DFT results

crystal; symmetry; case; method; average volume per atom [Å³ per atom]; experiment
HfSi3C4; P-43m; Imm2-ordered, unlike-pair fraction 50%; PET-OMat-S (machine-learned potential); 12; -
Mg2SnCdSe4; C2/m; +1.5% (010) biaxial strain; DFT (r2SCAN); 23; -
CaPt3Si2; P6/mmm; -; rMS-RPBEl; 17; -
YCuSi; P63/mmc; -; PET-OMat-S (machine-learned potential); 19; volume = 18.49 Å³/atom (diffraction)
RbCo3O6; C2/m; -1% (010) biaxial strain; SevenNet-l3i5 (machine-learned potential); 14; -
MgCuSTe; P4/mmm; at 3 GPa; SCAN; 19; -
Cd6S2SeTe3; P3m1; ε_[0001] = -1%, uniaxial; DFT (r2SCAN); 31; -
FePt5; C2/m; +1% (100) biaxial strain; MEAM (force field); 15; -
Sc2C (discandium carbide); P-3m1; -; PET-OMAD-S (machine-learned potential); 18; -
CsHgNO3Cl2; P63/mmc; +1% (10-10) biaxial strain; MACE-MPA-0 (machine-learned potential); 24; -
MoRu6; C2/m; -2.4% (001) biaxial strain; GFN1-xTB (tight binding); 14; -
W2MoSe2Te4; P3m1; -; rev-vdW-DF2; 24; -